{"compound": "Ag₂CdSnSeS₃(101̄) surface", "space_group": "Pc", "method": "r2SCAN meta-GGA", "surface energy γ [J/m2]": 0.34}
{"compound": "AgSbSe", "space_group": "Pnma", "method": "HSE06 hybrid DFT", "theoretical minimum direct energy gap [eV]": 0.62, "theoretical energy gap including spin-orbit interaction [eV]": 0.46}
{"compound": "La3Ni2Cu3", "space_group": "Cmcm", "method": "r2SCAN meta-GGA", "enthalpy of formation [eV per atom]": -0.22}
{"compound": "TaNb₆Ga", "space_group": "Pm3̄", "method": "r2SCAN meta-GGA", "theoretical band-gap energy [eV]": 0.00}
{"compound": "InSbO₄(010) surface", "space_group": "P2/c", "method": "r2SCAN meta-GGA", "surface energy γ [J/m2]": 1.17}
{"compound": "tetragonal SiS₂", "system": "substitutional In on the Si site (In_{Si})", "method": "r2SCAN, against HSE06's band edges", "acceptor ionisation energy (EA − EV) [eV]": 0.97, "energy separation between the deepest defect level and the nearest band edge [eV]": 0.97}
{"compound": "In₃₁OsTe₁₆S₃₂", "space_group": "Cm", "method": "HSE06 hybrid DFT", "theoretical band-gap energy [eV]": 1.41}
{"compound": "Sc3Mg2Tc", "space_group": "P-3m1", "method": "r2SCAN+rVV10", "enthalpy of formation [eV per atom]": -0.06}
{"compound": "CaLaCrMoO₆", "space_group": "Pc", "method": "HSE06 hybrid DFT", "theoretical band-gap energy [eV]": 1.49}
{"compound": "CrSI", "space_group": "Pmmn", "method": "r2SCAN meta-GGA", "remark": "the magnetic order is undecided", "maximum local moment m_max [Bohr magnetons]": 2.81, "magnetic polarization J [T]": 0.43, "FM stabilisation energy against the most favourable competing order [meV per magnetic atom]": 0.0}
{"compound": "C₄N₆", "space_group": "Cmce", "experimental value": "volume 14.21 Å³/atom (150 K, diffraction)", "method": "r2SCAN+rVV10", "atomic volume [Å³ per atom]": 13.3}
{"compound": "Sr₃Tl₂Sn(131) surface", "space_group": "Cmmm", "method": "r2SCAN meta-GGA", "remark": "on (131), N next to Sr, H to Sn and Sr", "ΔE‡_diss from NH₃(g) (r²SCAN) [eV]": 0.26, "r²SCAN barrier height ΔE‡ for dissociating adsorbed NH₃ [eV]": 1.01, "NH₃ dissociation TS energy (r2SCAN) [eV]": 0.265}
{"compound": "RbK₃Li₁₂Si₄O₁₆(211) surface", "space_group": "I4/m", "method": "GGA-PBEsol", "remark": "may be polar", "surface energy γ [J/m2]": 0.69}
{"compound": "In2Ti2O7", "space_group": "C2/m", "system": "(110) surface", "method": "r2SCAN+rVV10", "remark": "about 0.6 eV less on a face of like energy", "semi-local DFT electron affinity (EA) [eV]": 4.00, "E_vac − E_VBM (semilocal DFT) [eV]": 7.81}
{"compound": "CdZnGe₂P₄", "space_group": "I4̄", "system": "start: r²SCAN", "method": "GW (G0W0@r2SCAN)", "theoretical band-gap energy [eV]": 1.88}
{"compound": "Ag₂Zn(SCN)₄", "space_group": "C2/c", "method": "HSE06 hybrid DFT", "theoretical band-gap energy [eV]": 4.22}